Computed values

| Formula | Space group | Functional | Remark | Enthalpy of formation [eV per atom] | measured |
|---|---|---|---|---|---|
| tetragonal BaPbF4 (barium lead fluoride) | P4/mmm | DFT (PBEsol) | - | -3.14 | - |
| tetragonal In2GaAl2Sb5 (indium gallium aluminum antimonide) | I-4m2 | DFT (r2SCAN) | - | -0.24 | - |
| Ba3As2O8 | R-3m | DFT (PBEsol) | - | -2.37 | formation enthalpy -2.728 eV/atom (298.15 K) |
| cubic AgIBr6 | Fm-3m | DFT (r2SCAN) | - | -0.15 | - |
| orthorhombic Pb2ZnO3 (lead zinc oxide) | Immm | DFT (PBEsol) | - | -0.99 | - |
| D019 MoCo3 | P63/mmc | RPA@PBEsol | doubtful: it includes the strain energy of another functional's geometry | 0.03 | formation enthalpy -21.2 kJ/mol (298 K, solid-electrolyte emf data) |
| tetragonal Ba-Au-Zn-Sn compound BaAuZn2Sn | I4mm | SG4 | - | -0.45 | - |
| cubic ScPtP (scandium platinum phosphide) | F-43m | MACE-MPA-0 (machine-learned potential) | - | -1.03 | - |
| cubic Y-Ti-In-Ga compound YTiInGa | F-43m | rev-vdW-DF2 | not the ground state; doubtful: it includes the strain energy of another functional's geometry | -0.27 | - |
| PtPdS4 | P21/c | optB86b-vdW | doubtful: it includes the strain energy of another functional's geometry | -0.40 | - |
| tetragonal Lu2MoO6 (lutetium molybdenum oxide) | I-42m | vdW-DF-cx | doubtful: it includes the strain energy of another functional's geometry | -3.15 | - |
| tetragonal BaLaRu2Ge2 (barium lanthanum ruthenium germanide) | P4mm | PET-OMAD-S (machine-learned potential) | - | -0.56 | - |
| trigonal TiMoC (titanium molybdenum carbide) | P31m | WC | - | -0.55 | - |
| tetragonal Ba-Sr-Mg compound BaSr2Mg | P4/mmm | hybrid DFT (HSE06) | - | -0.01 | - |
| NiS | Fm-3m | DFT (LDA) | - | -0.41 | NiS (millerite, R3m): formation enthalpy -82 kJ/mol (298.15 K) |
| rhombohedral Mg3CdGe8 (magnesium cadmium germanide) | R-3m | PBEsol+D3(BJ) | doubtful: it includes the strain energy of another functional's geometry | -0.01 | - |
| trigonal Ta3Ti2CN4 | P3m1 | SevenNet-l3i5 (machine-learned potential) | - | -1.10 | - |
| hexagonal Nb3GaC2 (niobium gallium carbide) | P63/mmc | DFT (PBEsol) | doubtful: two programs disagree under PBEsol | -0.65 | - |
| AlB2-type tantalum diboride | - | AM05 | - | -0.73 | formation enthalpy -209.2 kJ/mol (hexagonal, 298 K) |
| monoclinic Ba3SrZn2As2Sb2 | Pm | DFT (PBEsol) | - | -0.87 | - |
| triclinic Na2YAuI5Br | P1 | hybrid DFT (HSE06) | - | -1.35 | - |
| rhombohedral Y2ScInN4 (yttrium scandium indium nitride) | R3m | PET-OMAD-S (machine-learned potential) | - | -1.40 | - |
| rhombohedral Ta-Nb-Au compound TaNb2Au6 | R-3m | DFT (r2SCAN) | - | -0.13 | - |
| rhombohedral Ge7Sb | R3m | hybrid DFT (HSE06) | - | 0.34 | - |
| orthorhombic Hf3TeSe | Cmcm | DFT (LDA) | doubtful: it includes the strain energy of another functional's geometry | -0.80 | - |
| cubic Mg-La-Cd compound MgLaCd2 | Fm-3m | DFT (LDA) | - | -0.36 | - |
| tetragonal BeHgGe2As4 | I-42m | PET-MAD-S 1.6 (machine-learned potential) | - | -0.09 | - |
| monoclinic Ru-Co-Al compound Ru3Co2Al5 | P2/m | DFT (PBEsol) | - | -0.62 | - |
| cubic BaSiF6 (barium silicofluoride) | Fm-3m | DFT (PBEsol) | - | -3.53 | BaSiF6 (R-3m): formation enthalpy -2894 kJ/mol (298 K) |
| monoclinic ZnHg3Se4 (zinc mercury selenide) | Cm | DFT (r2SCAN) | - | -0.38 | - |
| cubic Ti-W-Zn compound Ti2WZn | Fm-3m | PET-OMat-S (machine-learned potential) | - | -0.07 | - |
| orthorhombic Ti3Te (titanium telluride) | Cmcm | hybrid DFT (HSE06) | - | -0.38 | - |